DFT results

Compound  Symmetry  Case  Method  Result  measured
rhombohedral Hf8C5  R-3m, No. 166  -  DFT (r2SCAN)  length of lattice vector a 6.543 Å; unit-cell parameter c 15.96 Å; ρ 12.53 g/cm³; mean NN distance 2.267 Å; avg. distance from Hf to its 3 NNs 2.271 Å  -
monoclinic In4Te2SeS  Pm, No. 6  -  PBE+D3(BJ)  length of lattice vector a 7.136 Å; b 4.135 Å; unit-cell parameter c 8.861 Å; ρ 5.396 g/cm³; mean NN distance 2.670 Å; β (conventional cell) 103.7 deg  -
cubic BaTiO3  Pm-3m, No. 221  -  DFT-PBEsol  length of lattice vector a 3.978 Å; ρ 6.149 g/cm³; mean NN distance 2.154 Å; avg. distance from Ti to its 6 NNs 1.989 Å  a = 4.012 Å (perovskite), density 6.017 g/cm³ (cubic, above 393 K)
BaCaNb2O6  P4/mmm  -  DFT-PBEsol  length of lattice vector a 4.029 Å; unit-cell parameter c 8.043 Å; ρ 5.840 g/cm³; mean NN distance 2.166 Å; avg. distance from Ca to its 12 NNs 2.810 Å  -
rhombohedral ordered Sc0.6In0.4N  R-3m, No. 166  Si_In defect, 1 in every 6 substituted  DFT-PBEsol  length of lattice vector a 3.200 Å; unit-cell parameter c 38.59 Å; avg. dopant–NN distance (6 neighbors) 2.025 Å; volumetric strain based on volume per atom -2.894 %  -
Sb4Se5S  Pmn21  -  PBE+D3(BJ)  length of lattice vector a 3.964 Å; b 11.68 Å; unit-cell parameter c 11.25 Å; ρ 5.827 g/cm³; mean NN distance 2.656 Å; average spacing between adjacent layers 5.840 Å  -
Cd4S3Se  P3m1  -  DFT-PBEsol  length of lattice vector a 4.174 Å; unit-cell parameter c 13.62 Å  -
TaWSe4  P-6m2  P substituting for Se (next to 3 Ta), 1 in 16  rev-vdW-DF2  length of lattice vector a 3.372 Å; unit-cell parameter c 12.95 Å; avg. dopant–NN distance (3 neighbors) 2.442 Å; volumetric strain based on volume per atom -0.551 %  -
MgO  Fm-3m  -  DFT-PBE  length of lattice vector a 4.254 Å; ρ 3.477 g/cm³; mean NN distance 2.127 Å; avg. distance from Mg to its 6 NNs 2.127 Å  a = 4.21 Å (powder, X-ray diffraction), density 3.56 g/cm³ (periclase)
trigonal ordered Ge0.25Si0.75C  P3m1, No. 156  As_C defect (site 4 of 4), 1 in every 16 substituted  DFT-PBEsol  length of lattice vector a 3.163 Å; unit-cell parameter c 10.35 Å; avg. dopant–NN distance (4 neighbors) 2.240 Å; volumetric strain based on volume per atom 4.738 %  -
rhombohedral ordered CdSe0.25Te0.75  R3m, No. 160  vanadium at the Cd position (site 1 of 4), 25% V substitution  DFT-PBEsol  length of lattice vector a 4.469 Å; unit-cell parameter c 43.65 Å; avg. dopant–NN distance (4 neighbors) 2.677 Å; volumetric strain based on volume per atom -4.029 %  -
trigonal Si3Ge2Sn  P3m1, No. 156  P_Ge defect (next to 4 Si), biaxially strained by +1% in the ordered crystal's own (0001) plane, 1 out of 8  DFT-PBEsol  length of lattice vector a 4.066 Å; unit-cell parameter c 9.692 Å; avg. dopant–NN distance (4 neighbors) 2.382 Å; volumetric strain based on volume per atom -1.204 %  -
TaO2F  P42/mmc  -  DFT-PBEsol  length of lattice vector a 3.944 Å; unit-cell parameter c 7.717 Å; ρ 6.418 g/cm³; mean NN distance 1.951 Å; avg. distance from Ta to its 6 NNs 1.958 Å  -
YC6  P63/mmc  -  DFT-PBEsol  length of lattice vector a 4.326 Å; unit-cell parameter c 8.723 Å  -
orthorhombic ordered Sn0.5Ge0.5  Imm2, No. 44  P_Ge defect (site 3 of 5), 1 in every 15 substituted  DFT (r2SCAN)  length of lattice vector a 4.368 Å; b 4.320 Å; unit-cell parameter c 30.56 Å; avg. dopant–NN distance (4 neighbors) 2.563 Å; volumetric strain based on volume per atom -0.099 %  -
rhombohedral BiFeO3  R3c  Co substituting for Fe, 1 in 6  DFT-PBE  length of lattice vector a 5.609 Å; unit-cell parameter c 13.96 Å; avg. dopant–NN distance (6 neighbors) 2.058 Å; volumetric strain based on volume per atom -0.719 %  -